formula	symmetry	case	experimental value	method	remark	result
Zn2GaAl	C2/m	-	-	r²SCAN-L	doubtful: it includes the strain energy of another functional's geometry	E_f 0.08 eV per atom
PtGeO	Pca21	-	-	DFT (PBEsol)	-	effective mass of electrons 0.28 m_0
BaPt2BiSb	P21/m, #11	-	-	PET-MAD-S 1.6 (machine-learned potential)	-	E_f -0.81 eV per atom
PdCuTe4	P2/m, #10	-	-	SevenNet-0 (machine-learned potential)	-	K0 43 GPa
Zr2InGa	Cmmm, #65	-	-	MACE-MPA-0 (machine-learned potential)	-	E_f -0.39 eV per atom
HfGa2	P6/mmm, #191	-	HfGa2 (I41/amd): volume = 17.36 Å³/atom (diffraction)	r2SCAN meta-GGA	-	atomic volume 17.1 Å³/atom
TaNbS4	P-3m1, #164	2 + 2 superlattice	-	rVV10	-	atomic volume 20.0 Å³/atom
NaLiPbGeBr3Cl3	R3, #146	1 + 1 superlattice	-	r2SCAN meta-GGA	-	calculated VBM–CBM gap 3.57 eV
Mo2NiPt	P2/m, #10	2 + 2 superlattice	-	r2SCAN meta-GGA	-	theoretical density 13.11 g/cc; average nearest-neighbor distance 2.622 Å; lattice parameter along the a axis 4.829 Å; lattice parameter b 2.686 Å; c 8.705 Å; interaxial angle β in the conventional cell 90.69 °
Ru2P2SeS	P-1, #2	4 + 4 superlattice	-	r2SCAN meta-GGA	-	E_f -0.60 eV per atom
SrCaVO3	P2/c, #13	2 + 2 superlattice	-	HSE12s	not the ground state	largest single-site spin moment (m_max) 2.447 μ_B
Zr4CoRh	P4/mmm, #123	1 + 1 superlattice	-	revTPSS	-	DOS within ~0.4 eV of EF 0.947 states/eV per atom; electron spin polarization in an energy window around EF -0.22 %; largest single-site spin moment (m_max) 1.116 μ_B